According to r2SCAN+D3(BJ), Sn2HfS6 (space group R-3) has a volume of 23.1 Å³/atom.
At the SevenNet-0 (machine-learned potential) level, InAgS2O8 (space group C2/m) shows a volume of 14.5 Å³/atom.
According to BEEF-vdW, Tl2LiNa2Br5 (space group C2/m) has a volume of 31.9 Å³/atom.
At the r2SCAN+rVV10 level, ZnCuNiTi (space group F-43m) shows a volume of 12.5 Å³/atom.
According to PET-MAD-S 1.6 (machine-learned potential), Sr2CaSnTe2Se2 (space group P2/m) has a volume of 32.1 Å³/atom.
At the PET-OMAD-S (machine-learned potential) level, Si2CGe (space group P6_3mc) (-1.5% biaxial strain in the (0001) plane) shows a volume of 14.7 Å³/atom.
According to DFT (PBEsol), In3NO3 (space group R-3m) has a volume of 13.7 Å³/atom.
At the GFN1-xTB (tight binding) level, Ge5Si (space group I-4m2) shows a volume of 23.9 Å³/atom.
According to r2SCAN+D3(BJ), 3R-NbSe2 (space group R3m) (+0.5% biaxial strain in the (0001) plane) has a volume of 22.2 Å³/atom. As measured, unstrained NbSe2 (R3m) has a volume of 21.62 Å³/atom (diffraction).
According to PET-OMat-S (machine-learned potential), C54-TiSi2 (+1.6% biaxial strain in the (100) plane) has a volume of 14.5 Å³/atom. In experiments on unstrained TiSi2 (Fddd), the volume is 14.14 Å³/atom (diffraction).
According to DFT-LDA, enargite-type Cu3PS4 (-1% biaxial strain in the (010) plane) has a volume of 16.2 Å³/atom. In the lab, unstrained Cu3PS4 (Pmn21) shows a volume of 17.52 Å³/atom (diffraction).
According to r2SCAN+D3(BJ), 1T-TiSe2 (space group P-3m1) (-2.4% uniaxial strain along [1-100]) has a volume of 21.5 Å³/atom. Measurements on unstrained TiSe2 (P-3m1) find a volume of 21.60 Å³/atom (diffraction).
According to PBEsol+U, Zn4CdSe4Te (space group R3m) has a volume of 24.2 Å³/atom.
According to DFT-LDA, HgMg6Se3Te4 (space group R3m) has a volume of 30.1 Å³/atom.
At the DFT (PBEsol) level, ordered Mg0.5Hg0.5O (space group R-3m) (+2% uniaxial strain along [1-100]) shows a volume of 13.5 Å³/atom.
According to r2SCAN meta-GGA, Mo4RuNb (space group P3m1) has a volume of 15.7 Å³/atom.
According to PET-OMat-S (machine-learned potential), Cu4KS3 (space group P4/mmm) has a volume of 17.6 Å³/atom.
According to PET-MAD-S 1.6 (machine-learned potential), MoSe3 (space group P6_322) has a volume of 22.4 Å³/atom.
According to r2SCAN meta-GGA, Nb3MoC2N2 (space group P3m1) has a volume of 10.9 Å³/atom.
According to DFT (PBEsol), LuInTa2O8 (space group Cm) has a volume of 14.4 Å³/atom.
According to r2SCAN meta-GGA, Al2Cs2As2S (space group C2/m) has a volume of 29.6 Å³/atom.
According to PET-OMat-S (machine-learned potential), Zn2AgZr (space group Fm-3m) has a volume of 17.0 Å³/atom.
According to DFT (PBEsol), ZnTiSc2N (space group P4/mmm) has a volume of 15.4 Å³/atom.
At the DFT (PBEsol) level, alpha-Ti (space group P6_3/mmc) shows a volume of 16.7 Å³/atom. Experimentally, it has a volume of 17.64 Å³/atom (diffraction).
At the MACE-MPA-0 (machine-learned potential) level, Al4SbAsBi2 (space group I-4) shows a volume of 29.6 Å³/atom.
According to r2SCAN meta-GGA, AlAg2Li (space group Fm-3m) has a volume of 15.5 Å³/atom. In the lab, AlAg2Li (Fm-3m) shows a volume of 15.74 Å³/atom (diffraction).
At the HSE06 hybrid DFT level, Ga3InN2As2 (space group P3m1) shows a volume of 17.7 Å³/atom.
At the PET-OMat-S+D3(BJ) (machine-learned potential) level, NbAs2 (space group C2/m) (+0.5% biaxial strain in the (001) plane) shows a volume of 17.9 Å³/atom. Experimentally, unstrained NbAs2 (C2/m) has a volume of 18.01 Å³/atom (295 K, diffraction).
According to SCAN+rVV10, ScNaGeO4 (space group I-4) has a volume of 15.7 Å³/atom.
According to HSE03, Cu2TiZrSi4 (space group P4mm) has a volume of 14.5 Å³/atom.
According to r2SCAN+SOC, In3La (space group I4/mmm) has a volume of 27.7 Å³/atom.
According to DFT (PBEsol), TaNb2Si2C5 (space group P3m1) has a volume of 12.5 Å³/atom.